Calculated properties

At the r²SCAN+rVV10 level, lithium niobium chloride (LiNb6Cl19) [Pmma] shows a magnetic moment of 0.00 μB per atom. At the r²SCAN+rVV10 level, rubidium lithium lead oxide (RbLiPbO3) [P21/m] shows a calculated least direct gap of 1.43 eV. According to GGA-PBEsol, Y5Mg24 [I-43m] has a formation energy of -0.06 eV per atom. Measurements on it find a formation enthalpy of -217 kJ/mol (by calorimetry). According to r²SCAN+U, chromium niobium oxide (CrNbO4) [I41md] has a shear modulus of 107 GPa and a Young's modulus of 277 GPa. Measurements on CrNbO4 (alloy, P42/mnm) find a shear modulus of 100 GPa and a Young's modulus of 253 GPa. At the r²SCAN level, hafnium zirconium selenide (HfZr2Se6) [P-3m1] shows a magnetic moment of 0.00 μB per atom. At the r²SCAN+U level, ZnNi3B4O10 [P1] shows a density of 4.35 g/cm³ and an energy above competing phases of 19 meV/atom. According to HSE, sodium calcium phosphide (NaCaP) [F-43m] has a calculated band gap of 2.58 eV. At the r²SCAN level, the (11-21) surface of manganese cobalt germanide (Mn5Co6Ge) [P-3m1] shows a surface energy of 2.39 J/m². At the r²SCAN+rVV10 level, titanium vanadium phosphide (TiVP) [Pnma] shows a shear modulus of 128 GPa and a Young's modulus of 317 GPa. At the HSE level, KLi2(OH)3 [Cmcm] shows a calculated least direct gap of 6.09 eV. According to r²SCAN+U, MgNiGe2O6 [C2/c] has a bulk modulus of 139 GPa. According to r²SCAN, manganese zinc gallium nitride (Mn6ZnGaN2) [Fm-3m] (remark: the magnetic order is undecided) has a magnetic moment of 0.00 μB per atom.